DFT results

- tetragonal Rh2NpGe2 in #139, +4.5% uniaxial strain parallel to [001]: r2SCAN cell volume per atom 18.3 A^3/atom
- B2 RhAl in Pm-3m, -1.5% biaxial strain in the (001) plane: HSE06 calculated Eg 0.00 eV
- monoclinic Ti3HfSe8 in #12, pressurized to 1.5 GPa: r2SCAN longest center-to-vertex distance in the Se coordination polyhedron 2.670 Å, volume change -2.348 %
- tetragonal Li4Pt5 in #139: GAM average DOS within approximately ±0.2 eV of the Fermi level 0.486 states/eV per atom
- VCu3 in Pmmn: HSE06 average DOS within approximately ±0.2 eV of the Fermi level 0.298 states/eV per atom, total energy with respect to the P4/mmm structure 154.1 meV/atom
- Ga2AlPAs2 in Imm2, -3% biaxial strain in the (010) plane: HSE06@PBE calculated Eg 1.46 eV
- Mg6AgGa2 in P-62m, on the lattice of Mg6CuGa2: r2SCAN average DOS within approximately ±0.2 eV of the Fermi level 0.334 states/eV per atom
- tetragonal Ir3MoTi4 in #139, using the Hf4MoIr3 cell parameters: r2SCAN elastic stiffness coefficient c33 244.9 GPa, elastic stiffness coefficient c44 49.38 GPa, Poisson's ratio (Hill) 0.296, polycrystalline longitudinal sound velocity 4.144 km s⁻¹, isotropic aggregate VS 2.231 km s⁻¹, Debye temperature (elastic) 286.1 K
- tetragonal AuPtTi in #107: r2SCAN cell volume per atom 16.2 A^3/atom
- triclinic FeAuIBr3 in #1: rev-vdW-DF2 conduction-band effective mass 2.84 m_0
- tetragonal SnZrHfO6 in #107: MACE-MPA-0 (machine-learned potential) elastic stiffness coefficient c44 33.90 GPa, Poisson's ratio (Hill) 0.340, polycrystalline longitudinal sound velocity 6.611 km s⁻¹, isotropic aggregate VS 3.259 km s⁻¹, Debye temperature (elastic) 487.3 K
- S in P-1, at 1 GPa: rev-vdW-DF2 cell volume per atom 24.1 A^3/atom; vs experiment: S (Fddd) at ambient pressure: volume 25.32 Å³/atom (diffraction)
- rhombohedral AuSbSn in #166: BEEF-vdW calculated Eg 0.00 eV
- monoclinic In2B2PAs3 in #8, +1.5% biaxial strain in (010), no Poisson relaxation: LDA calculated Eg 0.00 eV
- orthorhombic CdCu2SiSe2Te2 in #42: PBEsol formation enthalpy -0.22 eV per atom
- Y2ScNbO7 in Cmcm: optPBE-vdW (remark: doubtful) conduction-band effective mass 1.71 m_0
- tetragonal Zn2CaAs2 in #129: LDA formation enthalpy -0.44 eV per atom
- In3GaAsSb3 in R3m: BEEF-vdW cell volume per atom 33.9 A^3/atom
- Co4PtNi in P-6m2: LDA average DOS within approximately ±0.2 eV of the Fermi level 0.819 states/eV per atom, spin polarization P close to the Fermi level -59.60 %, max. atomic spin moment ms 1.796 μB
- rhombohedral RuCr3V2 in #166: r2SCAN formation enthalpy 0.19 eV per atom
- monoclinic Y3ScGeBiS2 in #6: HSE03 calculated Eg 0.00 eV
- tetragonal In2K3Br5 in #139, -1.2% (100) biaxial strain: PBEsol energy relative to the unstrained structure 1.000 meV/atom, average in-plane stress (σxx + σyy)/2 (tensile > 0) -0.363 GPa
- orthorhombic Ga2Zn4La in #65: PBEsol Debye temperature (elastic) 303.5 K
- cubic Fe7Rh in #225, using the RhNi7 cell parameters: HSE06 average DOS within approximately ±0.2 eV of the Fermi level 0.386 states/eV per atom, spin polarization P close to the Fermi level -57.80 %, max. atomic spin moment ms 3.175 μB
- BaTa2Se2S4 in Cm, at 0.5 GPa: r2SCAN cell volume per atom 27.7 A^3/atom
- tetragonal AlSnAu2Y in #129: MS-B86bl (remark: doubtful) power reflection coefficient at 589 nm 52.05 %, imaginary part of the refractive index at 589 nm 3.009
- rhombohedral Zn2Hg2CdS5 in #160, pressurized to 8 GPa: r2SCAN mh* (harmonic average over directions) 0.349 m_0
- tetragonal Al3AgFe2 in #123: MACE-MPA-0 (machine-learned potential) (remark: without LO-TO splitting) top zone-centre optical mode 308 cm^-1
- Ruddlesden-Popper Sr2TiO4 in I4/mmm, +1.5% uniaxial strain along [110]: HSE03 calculated Eg 3.14 eV; vs experiment: unstrained Sr2TiO4 (I4/mmm): band gap 3.52 eV (powder, 295 K, diffuse reflectance)
- monoclinic Ta2Sc3Y3O14 in #5, using the Y3Lu3Ta2O14 cell parameters: HSE06 calculated Eg 5.07 eV
- CdSiO3 in R-3: HSE06+BSE BSE refractive index at 589 nm 1.953; vs experiment: CdSiO3 (orthorhombic): refractive index 1.739 (at 589 nm)
- Rh4AgCu in Amm2: vdW-DF-C09 (remark: doubtful: it includes the strain energy of another functional's geometry) formation enthalpy 0.24 eV per atom